PW91 predicts that the (11-20) surface of Sn2GeSi (R3m) (4.2 Å film, hydrogen-capped) has an electron affinity (EA) of 3.35 eV. DFT-PBE gives a (112̄0)-cut slab of Cd₂PCl (≈9-Å-thick layer with the outermost P substituted by Sb, indices in the ordered crystal's lattice basis) an electron affinity (EA) of 4.36 eV. DFT-PBEsol gives BaCa₂Sb₂(112̄0) surface (P3̄m1) (d_slab = 5.1 Å) an electron affinity (EA) of 1.56 eV. DFT-PBEsol gives ordered Si₀.₅Sn₀.₅(010) surface (Cm) (6.3 Å layer with hydrogen surface passivation) an electron affinity (EA) of 3.48 eV. HSE06@PBE predicts that the (110) surface of antifluorite Na2S (Fm-3m) (7.0 Å film) has an electron affinity (EA) of 2.29 eV. DFT (LDA) predicts that ordered Ga₀.₇₅Al₀.₂₅N(010) surface (Cm) (d_slab = 7.9 Å) has an electron affinity (EA) of 3.94 eV. DFT (LDA) gives a 2D sheet of orthorhombic GeS (number of layers: 1) (remark: doubtful: it relaxed to a cell whose proportions differ from the given one's by over 8%) an electron affinity (EA) of 3.52 eV. As measured, GeS (Pnma) has an electron affinity of 4.11 eV (photoemission ionisation energy minus band gap). DFT-PBEsol gives GeSnSSe(112̄0) surface (R3m) (d_slab = 4.0 Å) an electron affinity (EA) of 3.77 eV. DFT-PBEsol predicts that rocksalt BaSe(110) surface (Fm3̄m) (d_slab = 11.6 Å) has an electron affinity (EA) of 2.35 eV. In experiments on BaSe (cubic, Fm-3m), the electron affinity is 0.95 eV (298 K). DFT-r2SCAN predicts that a 2D sheet of 3R-MoS₂ (2-layer slab) (remark: doubtful) has an electron affinity (EA) of 4.29 eV. As measured, MoS2 (P63/mmc) has an electron affinity of 4 eV. PW91 predicts that the (110) surface of BNbO4 (I41/amd) (6.7 Å film) has an electron affinity (EA) of 5.20 eV. DFT-r2SCAN predicts that the (010) surface of ScGaAlN3 (Imm2) (8.8 Å film) has an electron affinity (EA) of 2.28 eV. BLYP gives ordered Sn₀.₅Ge₀.₅(112̄0) surface (R3̄m) (8.5 Å layer with hydrogen surface passivation) an electron affinity (EA) of 3.74 eV. DFT-PBEsol gives a (001)-cut slab of TiO₂ (approximately 9 Å thick, with S on the outermost O sites) an electron affinity (EA) of 5.20 eV. DFT-PBE gives InGa₂As₂Bi(112̄0) surface (P3m1) (d_slab = 8.6 Å) an electron affinity (EA) of 3.98 eV. PW91 gives MgZn₂S₂Se(112̄0) surface (P3m1) (d_slab = 5.9 Å) an electron affinity (EA) of 3.16 eV. DFT-PBE gives ordered Sn₀.₂Ge₀.₈(100) surface (C2/m) (18.2 Å layer with hydrogen surface passivation) an electron affinity (EA) of 4.32 eV. DFT-PBEsol predicts that a (112̄0)-cut slab of ordered Cs₀.₅K₀.₅Br (approximately 7 Å thick, with Rb on the outermost Cs sites) has an electron affinity (EA) of 1.73 eV. HSE06@PBE gives a 2D sheet of gamma-In₂S₃ (P3̄m1) (2-layer slab) an electron affinity (EA) of 5.77 eV. r²SCAN+rVV10 gives marcasite-type FeSe₂(010) surface (Pnnm) (d_slab = 14.5 Å) (remark: doubtful) an electron affinity (EA) of 4.89 eV. DFT-PBE predicts that Sc₂InN₃(010) surface (Immm) (d_slab = 6.8 Å) has an electron affinity (EA) of 2.66 eV. DFT-PBEsol predicts that monoclinic NaOH(110) surface (d_slab = 9.4 Å) has an electron affinity (EA) of 1.37 eV. HSEsol gives SnGe₂Se₃(010) surface (Cm) (d_slab = 4.0 Å) an electron affinity (EA) of 3.74 eV. DFT-r2SCAN gives a sheet of HfSSe (Cm) (2 layers) an electron affinity (EA) of 5.05 eV.